| Crystal | Symmetry | System | Theory | Result | experimental value |
|---|---|---|---|---|---|
| HgCdO2 | Cmcm | - | r2SCAN meta-GGA | formation enthalpy -0.82 eV atom⁻¹ | - |
| Mg$_8$Zr$_2$As$_3$Se$_7$ | No. 160 | non-spin-polarized | r2SCAN+rVV10 | atomic volume 20.3 Å³/atom | - |
| CrGeO$_4$ | No. 65 | - | r2SCAN+U | net magnetization 0.33 μ_B/atom | - |
| Mn$_2$RhGe$_2$ | No. 51 | - | r2SCAN meta-GGA | ρ$_{calc}$ 7.67 g/cm³; formation energy with respect to competing phases 77 meV/atom; energy of cohesion 4.23 eV atom⁻¹; density of states at the Fermi energy 0.44 per eV per atom | - |
| Rb$_2$BeCo$_2$Se$_4$ | No. 134 | - | r2SCAN meta-GGA | atomic volume 25.2 Å³/atom | - |
| Pd$_2$MnSn | No. 225 | - | DFT (PBE) | highest magnetic moment on any atom 3.96 Bohr magnetons; magnetic polarization J 0.74 T; magnitude of the spin polarisation P at the Fermi energy 13 %; energy of the lowest non-ferromagnetic order relative to the ferromagnetic state 27 meV per magnetic atom | ordered moment 4.23 μB (for Mn, magnetic and neutron diffraction study), saturation moment per atom 1.05 μB (ground state) |
| PtTiS$_2$ | No. 166 | - | r2SCAN meta-GGA | net magnetization 0.00 μ_B/atom | - |
| NaTe | No. 194 | - | r2SCAN meta-GGA | formation enthalpy -0.84 eV atom⁻¹ | NaTe (phase not stated): formation enthalpy -0.8981 eV/atom |
| Sn$_3$As$_4$ | No. 215 | - | r2SCAN+rVV10 | calculated band gap 0.83 eV | - |
| Cu2BeSiTe4 | I-4 | - | HSE06 hybrid DFT | calculated band gap 1.34 eV | - |
| K2MgCrCl6 | I4/mmm | - | r2SCAN+U+rVV10 | ρ$_{calc}$ 2.50 g/cm³ | - |
| K2PbNi2(CN)4 | Fmm2 | - | r2SCAN meta-GGA | atomic volume 17.6 Å³/atom | - |
| RhAuSn$_2$ | No. 164 | - | r2SCAN meta-GGA | formation enthalpy -0.34 eV atom⁻¹ | - |
| RbFe$_2$Se$_3$ | No. 63 | - | r2SCAN meta-GGA | atomic volume 27.1 Å³/atom | - |
| YbCrTeO6 | P-31c | - | r2SCAN+U | highest magnetic moment on any atom 2.38 Bohr magnetons; magnetic polarization J 0.00 T | - |
| AsTeS | No. 32 | - | r2SCAN+D4 | formation enthalpy -0.03 eV atom⁻¹ | - |